DFT results

## defect chalcopyrite zinc gallium selenide
r2SCAN+rVV10 results
theoretical band gap: 2.06 eV
observed: band gap 2.47 eV (powder, 295 K, diffuse reflectance)

## MgGeTeO6 [P-31c]
r2SCAN+rVV10 results
theoretical band gap: 3.55 eV

## La2O2ICl [P4mm]
r²SCAN results
theoretical band gap: 3.93 eV

## PaNiTe [P4/nmm]
r²SCAN results
theoretical band gap: 0.00 eV

## Zn3Te2Se [P3m1]
HSE06 results
theoretical band gap: 1.61 eV

## BaGeCl4 [C2/c]
HSE06 results
theoretical band gap: 4.36 eV

## AuBaP [P63/mmc]
HSE06 results
theoretical band gap: 0.00 eV

## PbSb2F14 [P-1]
r2SCAN+rVV10 results
theoretical band gap: 2.93 eV

## SnMg2PbO6 [R-3]
HSE06 results
theoretical band gap: 3.14 eV

## Cs3IrF6 [C2/m]
HSE06 results
theoretical band gap: 4.68 eV

## Ca3NiCu2 [Cmcm]
PBE results
theoretical band gap: 0.00 eV

## In2Ti2N [P-3m1]
r²SCAN results
theoretical band gap: 0.00 eV

## Ni2ScY2 [R-3]
BEEF-vdW results
theoretical band gap: 0.00 eV

## Bi2Hg5Si4F36 [R-3]
HSE06+D3 results
theoretical band gap: 4.32 eV

## Lu2Ru [I4/mcm], no spin
PBE results
theoretical band gap: 0.00 eV

## Sr2LiIO6 [C2/m]
r²SCAN results
theoretical band gap: 3.51 eV

## HgSrO2 [R-3m]
r2SCAN+rVV10 results
theoretical band gap: 2.84 eV

## Sn2Cs2O3 [I-4m2]
r2SCAN+rVV10 results
theoretical band gap: 1.81 eV

## potassium pertechnetate [Pnma]
HSE06 results
theoretical band gap: 4.93 eV

## ZrTe2 [P63mc]
r2SCAN+D4 results
theoretical band gap: 0.00 eV

## half-Heusler RhThSb
r2SCAN+D4 results
theoretical band gap: 0.91 eV

## Y2BrF5 [P21/c], start: r²SCAN
GW (G₀W₀@r2SCAN) results
theoretical band gap: 7.79 eV

## Ga6HfDy [Fm-3m]
BEEF-vdW results
remark: 4f levels left out
theoretical band gap: 0.00 eV

## Na2CdO2 [I4/mmm]
HSE06 results
theoretical band gap: 2.72 eV